BaZn₂Si₂ in I4/mmm was studied in DFT-PBEsol, where its theoretical bandgap energy equals 0.00 eV.
Measurements on LaC2 (I4/mmm) at ambient pressure find a volume of 16.95 Å³/atom (diffraction). tetragonal LaC₂ (at a pressure of 12 GPa) was studied in DFT-PBE, where its V/N equals 15.4 Å3/atom.
Zr₃ScRu₄ in Im3̄m was studied in PET-OMAD-S (machine-learned potential), where its V/N equals 16.6 Å3/atom.
Na2Te in Fm-3m (-0.8% biaxial strain in the (001) plane) was studied in DFT-PBEsol, where its conduction-band effective mass equals 0.21 mₑ.
As measured, CdSe (cubic, F-43m) at ambient pressure has a = 6.052 Å. As measured, CdSe (zincblende, F-43m) at ambient pressure has a density of 5.74 g/cm³ (300 K). Within DFT-PBEsol, zinc-blende CdSe (at a pressure of 1 GPa) is found to have a length of lattice vector a of 6.045 Å, a volumetric mass density of 5.755 g/cc, a mean NN distance of 2.618 Å, a minimum first-shell coordination distance d_min of Se of 2.618 Å, a longest Se–X distance (X = first-shell neighbor) of 2.618 Å and a relative volume change of -1.806 %.
MgZn2O3 in I4/mmm (-0.75% uniaxial strain along [001]) was studied in DFT-PBEsol, where its conduction-band effective mass equals 0.23 mₑ.
In experiments on Na3SbSe4 (I-43m), the volume is 26.38 Å³/atom (diffraction). cubic Na3SbSe4 in I-43m was studied in revPBE, where its V/N equals 29.1 Å3/atom.
Within PBE+D3(BJ), 1T-SnS₂ (under biaxial strain of -0.75% in the (0001) plane) (remark: doubtful: the cell may not be fully relaxed) is found to have a V/N of 22.3 Å3/atom.